At the GGA-PBEsol level, AgInSr (space group C2/m, monoclinic) shows a speed of sound (longitudinal, polycrystalline) of 3.276 km s⁻¹, a polycrystalline transverse sound velocity of 1.653 km s⁻¹ and a Debye temperature from elastic constants of 184.9 K.
At the GGA-PBEsol level, K2In2SiGe3O12 (space group P1) shows an average electron effective mass of 0.35 m0.
At the MACE-MPA-0 (machine-learned potential) level, Rb2VMnF6 (space group Fm-3m) shows a lowest optical-branch frequency at the BZ center (negative for an imaginary mode) of 70.18 cm⁻¹.
According to r²SCAN, BiO$_{8}$SbV$_{2}$ (space group P2, monoclinic) (biaxially strained by +4.5% in the (100) plane) has a cell length a of 5.329 Å, a length of lattice vector b of 5.887 Å, a lattice parameter c of 6.860 Å, a calculated density of 4.358 g cm⁻³, a mean nearest-neighbour distance of 1.763 Å and a shortest V–neighbor distance in the first coordination shell of 1.676 Å.
According to DFT-LDA, HfN$_{2}$W$_{2}$ (space group Immm, orthorhombic) has a density of states within about 0.2 eV of the Fermi energy of 0.378 states/eV per atom.
At the GGA-PBEsol level, Al$_{2}$GaN$_{4}$Sc (space group R3m, rhombohedral) (biaxially strained by +2.25% in the (0001) plane) shows a calculated direct band gap of 2.542 eV.
At the CAM-B3LYP level, At$_{2}$Pb (space group P6$_{3}$mc, hexagonal) (ε = +2.4% along [11$\bar{2}$0], all other strain components zero) shows a calculated bandgap energy of 4.59 eV.
According to HSE06+D3(BJ), Cl$_{3}$H$_{3}$SSe$_{2}$Zr$_{3}$ (space group Cm, monoclinic) has a calculated bandgap energy of 2.73 eV.
At the GGA-PBEsol level, WAs2 (space group C2/m) (-0.5% biaxial strain in the (001) plane) (remark: without LO-TO splitting) shows a maximum zone-center phonon frequency (no LO-TO splitting) of 302 cm⁻¹.
At the GGA-PBEsol level, YCuHfS4 (space group Imma) shows a B$_{0}$ of 81 GPa.
According to PBEsol+D3, ClH$_{3}$Si (space group Cmc2$_{1}$, orthorhombic) (at a pressure of 4 GPa) has a V/N of 11.4 Å³/atom.
At the r²SCAN level, HgPd$_{2}$Pt$_{8}$Zn (space group I4/mmm, tetragonal) shows a density of states within about 0.4 eV of the Fermi energy of 1.086 states/eV per atom.
At the HSE06+D3(BJ) level, Ga$_{2}$In$_{2}$Se$_{3}$Te (space group Cm, monoclinic) (biaxially strained by -1% in the (100) plane) shows a lowest optical-branch frequency at the BZ center (negative for an imaginary mode) of 45.07 cm⁻¹.
At the GGA-PBEsol level, GeRu$_{6}$SiZn$_{4}$ (space group C2/m, monoclinic) shows a speed of sound (longitudinal, polycrystalline) of 5.672 km s⁻¹, a polycrystalline transverse sound velocity of 2.838 km s⁻¹ and a Debye temperature from elastic constants of 402.0 K.
According to DD-RSH-CAM, B$_{2}$BaGeO$_{6}$ (space group R$\bar{3}$, rhombohedral) (uniaxial strain ∥ [0001]: -0.75%) has a calculated direct band gap of 8.802 eV.
At the r²SCAN level, ordered In$_{0.6}$Al$_{0.4}$N (space group Imm2, orthorhombic) shows a ΔH$_{f}$ of -0.65 eV/atom.
According to rVV10, H2AlCl5 (space group P1, triclinic) (remark: doubtful: this method may have relaxed the cell to another structure than the given one) has a lowest optical-branch frequency at the BZ center (negative for an imaginary mode) of 47.22 cm⁻¹.
According to PET-OMat-S (machine-learned potential), AsKO$_{3}$ (space group R$\bar{3}$, rhombohedral) has a C44 of 29.72 GPa, a VRH Poisson's ratio of 0.249, a speed of sound (longitudinal, polycrystalline) of 5.757 km s⁻¹, a polycrystalline transverse sound velocity of 3.330 km s⁻¹ and a Debye temperature from elastic constants of 458.2 K.
According to r²SCAN, GePd (space group R$\bar{3}$m, rhombohedral) has a V/N of 17.5 Å³/atom. Measurements on GePd (Pnma) find a volume of 15.75 Å³/atom (diffraction).
At the r²SCAN level, monoclinic P$_{2}$W ((100) biaxial strain, ε$_{∥}$ = +3%, ε$_{⊥}$ = 0) shows a lowest optical-branch frequency at the BZ center (negative for an imaginary mode) of 119.1 cm⁻¹.
According to PET-MAD-S 1.6 (machine-learned potential), Li2RaSiS4 (space group I-42m) has a B$_{0}$ of 44 GPa.
At the r²SCAN+SOC level, NSc$_{2}$Zr (space group Immm, orthorhombic) shows a V/N of 18.4 Å³/atom.
According to r²SCAN, Nb4SiCN2 (space group Pmm2) (remark: doubtful: the average over energy may be far from the value at the Fermi level itself, and can even change the other way) has a density of states within about 0.2 eV of the Fermi energy of 0.409 states/eV per atom.
At the DFT-LDA level, AsCaCu$_{2}$Si (space group I4mm, tetragonal) (lattice parameters set to CaPd$_{2}$SiAs values) shows a density of states within about 0.2 eV of the Fermi energy of 0.233 states/eV per atom.